Calculated properties

formula	space group	case	functional	remark	result	lab value
Zn4Si2O7(OH)2·H2O	Imm2	-	DD-r2SCANH with spin-orbit coupling	-	smallest vertical gap relative to the band gap Eg, both from DD-r2SCANH 0.25 eV	-
irarsite (IrAsS)	P213	-	DD-r2SCANH with spin-orbit coupling	-	theoretical electronic band gap 2.20 eV	-
B4C	Cm	(20-1) surface	r²SCAN	may be polar	surface energy 2.90 J m-2	-
HgBi2	P-3m1	-	r²SCAN	-	product of bulk resistivity and electron mean free path 32.1 10⁻¹⁶ Ω m²; resistivity times electron mean free path along the axis where the product is smallest 27.7 10⁻¹⁶ Ω m²; worst-axis ρλ product 34.9 10⁻¹⁶ Ω m²; spin polarization P of the electric current (P < 0 for minority spin) 0.00 %	-
zircon (ZrSiO4)	-	-	r2SCANh	-	theoretical minimum vertical gap between the valence and conduction bands 6.47 eV; theoretical band gap including spin-orbit coupling 6.22 eV; ρ 4.67 g cm⁻³; formation energy ΔEcp relative to the most competing phases -41 meV atom⁻¹	band gap = 6.5 eV (body-centred tetragonal, approximate experimental value), density = 4.69 g/cm³ (zircon, single crystal)
Fe6Ga2B	P-62m	-	r²SCAN	-	largest atomic magnetic moment 2.71 μB; saturation magnetisation μ_0M_s 1.68 T; spin polarization ratio at the Fermi energy (absolute value) 71 %; min(E_non-FM) − EFM 42 meV per magnetic atom	-
Sc4Mg3Cu	P4/mmm	-	isotropic Eliashberg theory in PBEsol	-	superconducting critical temperature Tc from the isotropic Eliashberg equations 0.2 K	-
LaRhAl6	P4/mmm	-	r2SCAN, from the Fermi surface	-	mean free-carrier plasma frequency ωpl 4.52 eV	-
HgBe3Te4	P-43m	-	HSE	-	theoretical electronic band gap 1.72 eV	-
LS2	Pbcn	-	HSE	-	ΔHf -2.73 eV atom⁻¹	Li2Si2O5 (Ccc2): formation enthalpy = -2560 kJ/mol (powder, 298.15 K, hydrofluoric acid solution calorimetry)
Rb2PtAs2(110) surface	Cmcm	-	r2SCAN+rVV10	-	surface energy 0.33 J m-2	-
Zn2GaO2N	P63mc	-	r²SCAN	-	magnetic moment 0.00 μB/atom	-
Ti8ON3(111) surface	P2/m	-	r²SCAN	-	E_vac − EF 3.20 eV	-
rubidium tetraperoxoniobate	I-42m	-	Miller's rule for second-harmonic generation (r2SCAN's χ⁽²⁾, scaled to HSE06's gap)	-	maximum phase-matched d_eff at 1064 nm 0.00 pm/V	-
stannite CZGS	I-42m	-	Boltzmann equation in r2SCAN	-	off-diagonal fraction κOD/κL at 300 K (BTE, r2SCAN) 2.00 %; lattice thermal conductivity anisotropy ratio κ_max/κ_min at 300 K (BTE, r2SCAN) 1.16; smallest eigenvalue of the κL tensor at 300 K (r2SCAN-BTE) 8.29 W/(m·K); mean fractional phonon linewidth at T = 300 K from r²SCAN Boltzmann transport calculations 2.40 %; average κL (r2SCAN, 300 K) 9.2 W/(m·K)	-
Zr3Al2N	P4132	treated as non-magnetic	r²SCAN	-	bulk elastic modulus 146 GPa	-
HoFeO3	Pnma	-	r²SCAN	-	ΔHf -2.85 eV atom⁻¹	formation enthalpy = -1389 kJ/mol (compiled experimental thermochemistry)
NbV2O6	P1	-	r2SCAN+U	-	largest atomic magnetic moment 1.45 μB; saturation magnetisation μ_0M_s 0.00 T; min(E_non-FM) − EFM -4 meV per magnetic atom	-
SrAg2SnS4	I222	-	HSE	-	theoretical minimum vertical gap between the valence and conduction bands 1.85 eV; theoretical band gap including spin-orbit coupling 1.11 eV	-
ZrPtSn	F-43m	(100) surface	r²SCAN	-	surface energy 1.94 J m-2	-
strontium chlorovanadate	P63/m	-	HSE	-	theoretical minimum vertical gap between the valence and conduction bands 5.64 eV; theoretical band gap including spin-orbit coupling 5.59 eV	-
Y2ScN3	C2/m	-	B3LYP	-	theoretical electronic band gap 1.51 eV	-
YBO3	Cmcm	-	Boltzmann equation in r2SCAN	-	off-diagonal fraction κOD/κL at 300 K (BTE, r2SCAN) 5.13 %; lattice thermal conductivity anisotropy ratio κ_max/κ_min at 300 K (BTE, r2SCAN) 1.53; smallest eigenvalue of the κL tensor at 300 K (r2SCAN-BTE) 6.48 W/(m·K); r2SCAN average phonon linewidth-to-frequency ratio at 300 K 1.6 %; lattice thermal conductivity (κxx + κyy + κzz)/3 at 300 K (r2SCAN, BTE) 7.86 W/(m·K)	-
La4Nb3VO16	P-4	-	r2SCAN+rVV10	-	theoretical electronic band gap 3.65 eV	-